Calculated properties

PBEsol predicts that Cu2ScGaO4 [#166] (superlattice period 1 + 1) has a C44 of 23.79 GPa, a ν (Hill average) of 0.352, a longitudinal wave velocity of the polycrystalline aggregate of 6.446 km/s, a S-wave velocity of the polycrystalline material of 3.082 km/s and a θD from elastic constants of 454.2 K.

r²SCAN predicts that ThCr2Si2-type LaPd2As2 has a volumetric mass density of 8.510 g/cc, an average nearest-neighbor distance of 2.689 Å, an a of 4.333 Å, a c of 10.43 Å and a mean As-site bond distance (CN = 5) of 2.545 Å.

PBEsol predicts that rock-salt KCl has a Voigt–Reuss–Hill shear modulus of 10.16 GPa, an isotropic Young's modulus in the Voigt–Reuss–Hill (VRH) scheme of 25.90 GPa, a C11 of 45.12 GPa, a C12 of 6.15 GPa, a C44 of 6.37 GPa and a ν (Hill average) of 0.275. In the lab, it shows a shear modulus of 9.46 GPa (rock salt, single crystal, 298 K, Hill average of single-crystal elastic constants, ultrasonic pulse), a Young's modulus of 24 GPa (298 K, forged single crystal), a C11 of 40.69 GPa (cubic, single crystal, 298 K), a C12 of 7.05 GPa (sylvite, single crystal, 298 K), a C44 of 6.2 GPa (rock-salt, single crystal, 293 K) and a Poisson's ratio of 0.27 (sylvite).

PET-OMat-S (machine-learned potential) predicts that quartz (SiO2) [#152] (+1% isotropic strain within the (0001) plane) has a mean κ_lat (T = 300 K) of 4.522 W/m·K, an in-plane (⊥ c) lattice thermal conductivity at room temperature of 3.832 W/m·K, a c-axis component of the lattice thermal conductivity tensor at room temperature of 5.901 W/m·K and an isotopically pure lattice thermal conductivity κ_pure at room temperature, averaged over x, y and z of 4.531 W/m·K. In experiments on unstrained SiO2 (quartz, P3121), the thermal conductivity is 9 W/(m K) (typical rounded value). In experiments on unstrained SiO2 (α-quartz, P3121), the thermal conductivity is 7.5 W/(m K) (in the basal plane, 250 K) and the thermal conductivity is 12.1 W/(m K) (single crystal, along c).

PBEsol predicts that ZB GaAs (+3% isotropic strain within the (001) plane) has a θD from elastic constants of 324.5 K. Experimentally, unstrained GaAs (zincblende, F-43m) has a Debye temperature of 344 K (300 K).

PBE gives TiNi [#129] an atomic volume of 13.7 Å^3/atom. As measured, TiNi (P21/m) has a volume of 13.70 Å³/atom (diffraction).

r²SCAN predicts that γ-TiAl (+1.5% isotropic strain within the (001) plane) (remark: without LO-TO splitting) has a highest-frequency Γ mode without LO–TO splitting of 309 cm^-1.

PET-OMAD-S (machine-learned potential) predicts that cubic ReO3 [Pm-3m] has a lowest q = 0 optical phonon frequency ν_opt (minus sign if imaginary) of 358.3 cm^-1.

PET-OMAD-S+D3(BJ) (machine-learned potential) gives ZnO [F-43m] (-2% biaxial strain in the (001) plane) an energy relative to the unstrained structure of 2.752 meV per atom and an average in-plane stress (tensile positive) of -1.948 GPa.

PET-OMAD-S (machine-learned potential) gives zinc-blende CdTe [F-43m] (+3% biaxial strain in the (001) plane, other dimensions held) (remark: without LO-TO splitting) a highest-frequency Γ mode without LO–TO splitting of 130 cm^-1. When unstrained CdTe (F-43m) is measured, the highest zone-centre phonon is 141 cm⁻¹ (Raman scattering).

PBEsol gives fluorite-type CoSi2 (under an applied pressure of 4 GPa) a room-temperature resistivity of 8.5 micro-ohm cm. Experimentally, CoSi2 (fluorite, Fm-3m) at ambient pressure has a resistivity of 15 μΩ cm (298 K, approximate).

r²SCAN gives ferroelectric NaNO2 (+1% isotropic strain within the (010) plane) an atomic volume of 13.0 Å^3/atom. As measured, unstrained NaNO2 (Imm2) has a volume of 13.92 Å³/atom (diffraction).

MS2 gives B2NP [#115] (remark: doubtful: it includes the strain energy of another functional's geometry) a heat of formation of -0.43 eV atom⁻¹.

PBEsol gives ordered Nb0.5Ta0.5 [#221] a heat of formation of 0.00 eV atom⁻¹.

PBEsol predicts that NaH [Fm-3m] (at 12 GPa) has a Voigt–Reuss–Hill shear modulus of 34.68 GPa, an isotropic Young's modulus in the Voigt–Reuss–Hill (VRH) scheme of 88.27 GPa, a C11 of 133.4 GPa, a C12 of 30.38 GPa and a C44 of 26.48 GPa.

PBE gives MoP [#109] a DOS within ~0.2 eV of EF of 0.626 states/eV per atom and an average electron speed at the Fermi level of 3.862 10⁵ m/s.

PBE+D3(BJ) gives rock-salt SrS [#225] (+0.75% isotropic strain within the (001) plane) (remark: doubtful) a CBM effective mass of 0.42 m₀.

PBEsol gives VB2 [#191] (cell parameters taken from TaB2) a bulk elastic modulus of 146 GPa. Experimentally, unstrained VB2 (P6/mmm) has a bulk modulus of 322 GPa.

PBEsol gives body-centered cubic V an a of 2.958 Å, a volumetric mass density of 6.537 g/cc and an average nearest-neighbor distance of 2.562 Å. In experiments on V (Im-3m), a = 3.04 Å (bcc, 298 K) and the density is 6.1 g/cm³ (293 K).

PBE gives NbWCN [#156] (remark: doubtful: it includes the strain energy of another functional's geometry) a heat of formation of -0.64 eV atom⁻¹.

PET-OMAD-S (machine-learned potential) predicts that CuAlTe2 [I-42d] has a bulk elastic modulus of 56 GPa.

PBE0@PBE gives Ga2AlN3 [#156] (+1% isotropic strain within the (0001) plane) a calculated Eg^dir of 4.194 eV. In experiments on Ga2AlN3 (alloy, P63mc), the band gap is 4.09 eV (film, photoluminescence peak).

SevenNet-0 (machine-learned potential) gives WSiC2 [#115] (remark: without LO-TO splitting) a highest-frequency Γ mode without LO–TO splitting of 685 cm^-1.

r²SCAN predicts that AlB2-type YB2 [P6/mmm] (-0.75% biaxial strain in the (10-10) plane) has an atomic volume of 12.0 Å^3/atom. In the lab, unstrained YB2 (P6/mmm) shows a volume of 11.98 Å³/atom (diffraction).

EAM (force field) predicts that AgCuAl2 [#187] (remark: doubtful: it relaxed to a cell whose proportions differ from the given one's by over 8%; without LO-TO splitting) has a highest-frequency Γ mode without LO–TO splitting of 275 cm^-1.

r²SCAN gives Li [#229] (starting from the I-43d structure) an atomic volume of 21.0 Å^3/atom. In experiments on Li (Im-3m), the volume is 21.63 Å³/atom (293 K, diffraction).

PBEsol gives alpha-Sn ([111] axis strained uniaxially by +2%) an a of 6.563 Å, a volumetric mass density of 5.581 g/cc, an average nearest-neighbor distance of 2.838 Å, a minimum distance from Sn to its nearest neighbors of 2.838 Å, a longest Sn–neighbour distance in the first coordination sphere of 2.855 Å and an average transverse strain of -0.496 %. In the lab, unstrained Sn (Fd-3m) shows a = 6.49 Å (293 K, semiconducting tin). In the lab, unstrained Sn (grey tin, Fd-3m) shows a density of 5.75 g/cm³ (293 K).

PBE+D3 gives cubic BAs [F-43m] (+3.6% uniaxial strain along [111]) an atomic volume of 14.2 Å^3/atom. Experiment gives unstrained BAs (F-43m) a volume of 13.63 Å³/atom (diffraction).

LDA predicts that LiMgAgSn [#216] has a heat of formation of -0.32 eV atom⁻¹.

r²SCAN predicts that rorisite (CaFCl) (-1.5% isotropic strain within the (001) plane) has an atomic volume of 17.0 Å^3/atom. As measured, unstrained CaFCl (P4/nmm) has a volume of 17.23 Å³/atom (diffraction).

PBE gives HfNiGe [#216] a CBM effective mass of 0.64 m₀.

PBEsol gives BInN2 [#122] a C33 of 247.6 GPa, a C44 of 173.4 GPa, a ν (Hill average) of 0.271, a longitudinal wave velocity of the polycrystalline aggregate of 7.675 km/s, a S-wave velocity of the polycrystalline material of 4.300 km/s and a θD from elastic constants of 671.4 K.